Within RPBE, a two-dimensional crystal of SnHfS2Te2 (+3% uniaxial strain in its plane, at right angles to a shortest lattice vector) (remark: doubtful) is found to have a WF of 5.30 eV.

Within r2SCAN, Ga2InPAs2 (Imm2, orthorhombic) is found to have a bulk modulus of 71 GPa.

Within PET-OMAD-S (machine-learned potential), the tungsten chromium oxide WCrO6 (P4mm, tetragonal) is found to have a lowest zone-center optical phonon frequency (negative if imaginary) of -149.9 cm⁻¹.

Within r2SCAN, the tantalum phosphide TaP (P-6m2, hexagonal) is found to have a C33 of 448.4 GPa, a C44 of 202.7 GPa, a ν (Hill average) of 0.241, a longitudinal acoustic velocity (polycrystalline average) of 5.900 km s⁻¹, a polycrystalline shear wave velocity of 3.446 km s⁻¹ and a θD from elastic constants of 453.4 K.

TaRuO4 (Pmmm) was studied in PBEsol, where its DOS within ~0.4 eV of EF equals 0.587 states/eV per atom.

HfTi3Si4 (Pmmm) (+3% biaxial strain in the (010) plane) was studied in SevenNet-l3i5 (machine-learned potential), where its mean atomic volume equals 15.4 Å^3/atom.

Within PBE, the V-Pd-Pb compound V3Pd5Pb2 (R-3m, rhombohedral) is found to have a magnetization M of 0.02 μB per atom.

Within MACE-MPA-0 (machine-learned potential), the scandium nitride ScN (P6_3/mmc, hexagonal) (started as P-3m1) is found to have a mean atomic volume of 11.4 Å^3/atom. Measurements on ScN (Fm-3m) find a volume of 10.94 Å³/atom (diffraction).

Within MACE-MPA-0 (machine-learned potential), Ni2Cu (I4/mmm) is found to have a formation enthalpy of 0.02 eV per atom.

Within PBEsol, Sc3In2AlN6 (C2/m) is found to have a formation enthalpy of -1.15 eV per atom.

Ti4GaC2Bi (P-6m2, hexagonal) (-0.75% uniaxial strain along [0001]) was studied in PBE, where its DOS within ~0.2 eV of EF equals 0.480 states/eV per atom, its E(ε) − E(0) equals 0.495 meV per atom and its uniaxial stress σ (positive in tension) equals -1.480 GPa.

natrite (Na2CO3) (+2% biaxial strain in the (010) plane, other dimensions held) was studied in r2SCAN (remark: doubtful), where its harmonic mean of the directional hole effective masses equals 2.998 m_e.

Within r2SCAN, SnGeSi (P3m1, trigonal) (-2.4% uniaxial strain along [0001]) is found to have a mean atomic volume of 25.4 Å^3/atom.

the strontium vanadium molybdenum oxide Sr3VMoO7 (I4mm, tetragonal) was studied in MACE-MPA-0 (machine-learned potential), where its bulk modulus equals 132 GPa.

Within CHGNet 0.3.0 (machine-learned potential), the Co-Cu-Al compound CoCuAl3 (I4mm, tetragonal) (-1% biaxial strain in the (001) plane) is found to have an E(ε) − E(0) of 0.782 meV per atom and a mean in-plane stress σ∥ (positive = tensile) of -0.801 GPa.

NaCl-type CsBr (at 3 GPa) was studied in PBE, where its calculated electronic band gap equals 4.71 eV. Experimentally, CsBr (Pm-3m) at ambient pressure has a band gap of 7.3 eV.

the Pt-Ti-Cu compound Pt2TiCu9 (P4/mmm, tetragonal) was studied in PW91, where its formation enthalpy equals -0.08 eV per atom.

Mg3B5C (Amm2) (-1.2% biaxial strain in the (010) plane) was studied in PBE, where its lattice parameter a equals 3.473 Å, its unit cell dimension b equals 3.015 Å, its c-axis lattice parameter equals 15.50 Å, its density equals 2.844 g cm⁻³, its avg. NN distance rNN equals 1.948 Å and its smallest first-neighbour distance of boron equals 1.643 Å.

Within PBE, the barium cadmium fluoride Ba3CdF8 (Pm-3m, cubic) (remark: doubtful) is found to have a harmonic mean of the directional hole effective masses of 3.334 m_e.

the indium gallium aluminum antimonide In3GaAlSb5 (P1, triclinic) (P1 order with 47% unlike pairs) was studied in PET-OMat-S (machine-learned potential), where its mean atomic volume equals 33.8 Å^3/atom.

Sc7AlN8 (C2/m) was studied in r2SCAN+rVV10, where its calculated direct gap Eg,dir equals 1.235 eV.

Within rev-vdW-DF2, the molybdenum rhenium telluride MoReTe4 (P-6m2, hexagonal) is found to have a density of 8.606 g cm⁻³, an avg. NN distance rNN of 2.719 Å, a lattice parameter a of 3.587 Å, a c-axis lattice parameter of 13.72 Å and a mean Mo-site bond distance (CN = 6) of 2.742 Å.

Within r2SCAN, hcp Pd (P6_3/mmc, hexagonal) (+2% biaxial strain in the (10-10) plane, other dimensions held) (remark: doubtful) is found to have a mean Fermi velocity ⟨vF⟩ of 2.534 10⁵ m/s.

hexagonal diamond Sn was studied in PBE (remark: doubtful), where its DOS within ~0.2 eV of EF equals 0.041 states/eV per atom.